Computed values

Q: What does linear response in PBEsol give for Ca2Cu2Ga (No. 71)?
A: The electron-phonon coupling constant λ is 0.30.

Task: estimate the linear response in r²SCAN result for Zr4Nb5WAl2 (No. 38).
Answer: electron-phonon coupling constant λ 1.63

Task: estimate the linear response in PBEsol result for ScTiN2 (R-3m).
Answer: electron-phonon coupling constant λ 0.42

Task: estimate the linear response in PBEsol result for PtCuBe4 (No. 216).
Answer: electron-phonon coupling constant λ 0.30

Q: What does linear response in PBEsol give for ScS (scandium monosulphide) (No. 194)?
A: The electron-phonon coupling constant λ is 0.34.
In experiments on ScS (rocksalt, Fm-3m), the electron–phonon coupling constant is 0.61 (ceramic, by McMillan's formula, specific heat with McMillan formula).

Task: estimate the linear response in PBEsol result for D022 HfAl3 (I4/mmm).
Answer: electron-phonon coupling constant λ 0.20

Task: estimate the linear response in PBEsol result for Ra3Pd2AgHg3 (No. 189).
Answer: electron-phonon coupling constant λ 0.46

Task: estimate the linear response in PBEsol result for RuIrBe2 (No. 225).
Answer: electron-phonon coupling constant λ 0.67

Q: What does linear response in PBEsol give for SrLa5Cd2 (P4/mmm)?
A: The electron-phonon coupling constant λ is 1.51.

Task: estimate the linear response in r²SCAN result for ScPdH3 (Cmcm).
Answer: electron-phonon coupling constant λ 0.75

Task: estimate the linear response in PBEsol result for LaMg2Ni (No. 63).
Answer: electron-phonon coupling constant λ 0.40

Q: What does linear response in PBEsol give for Ca2SnGe2 (No. 127)?
A: The electron-phonon coupling constant λ is 0.49.

Task: estimate the linear response in r²SCAN result for SrCd2Si2 (I4/mmm).
Answer: electron-phonon coupling constant λ 0.37

Task: estimate the linear response in PBEsol result for Ca2GaAlSi2 (No. 44).
Answer: electron-phonon coupling constant λ 1.31

Task: estimate the linear response in PBEsol result for SrNiSn2 (No. 63).
Answer: electron-phonon coupling constant λ 0.44

Task: estimate the linear response in PBEsol result for PdAg2Au (No. 123).
Answer: electron-phonon coupling constant λ 0.11